Simulation summary

With PBE, we obtain for a HfO4W(001) slab (P21, No. 4) (5.2 Å thick) an electron work function of 2.5 eV.

With r2SCAN, we obtain for an As3Nb2P(010) slab (Cm, No. 8) (8.3 Å thick) (remark: doubtful) an electron work function of 4.6 eV.

Calculations on the (10-10) surface of 1T-NiTe2 (P-3m1) (10.0 Å film) with LDA yield an electron work function of 4.9 eV. As measured, NiTe2 (P-3m1) has a work function of 4.5 eV (single crystal, (0001) face, 300 K, low-energy cutoff in two-photon photoemission).

Calculations on a GaMo4S8(001) slab (F-43m, No. 216) (14.7 Å thick) with PBE yield an electron work function of 5.0 eV.

Calculations on a rocksalt zirconium mononitride(001) slab (Fm-3m, No. 225) (20.5 Å thick) with optB88-vdW yield an electron work function of 2.2 eV. As measured, ZrN (Fm-3m) has a work function of 3.9 eV.

Calculations on an ε-cobalt monosilicide(001) slab (8.8 Å thick) with PBEsol yield an electron work function of 4.6 eV. Experimentally, CoSi (P213) has a work function of 4.87 eV (polycrystal).

Calculations on a ScSn3(0001) slab (P63/mmc, No. 194) (11.3 Å thick) with vdW-DF-cx yield an electron work function of 4.0 eV.

With PBE, we obtain for a GeSiTi(010) slab (C2/c, No. 15) (16.7 Å thick) an electron work function of 4.5 eV.